According to r²SCAN+U, Ca<sub>2</sub>Mn<sub>3</sub>O<sub>8</sub> [C2/m] has an elastic shear modulus of 64.9 GPa, a modulus of elasticity of 169 GPa, a transverse contraction ratio of 0.30, a density ρ of 4.13 g/cm^3, a modulus of hydrostatic compression of 143 GPa and a universal anisotropy factor A<sub>U</sub> of 0.68. Experimentally, it has a bulk modulus of 130 GPa (monoclinic layered, 120 K, high-pressure neutron powder diffraction).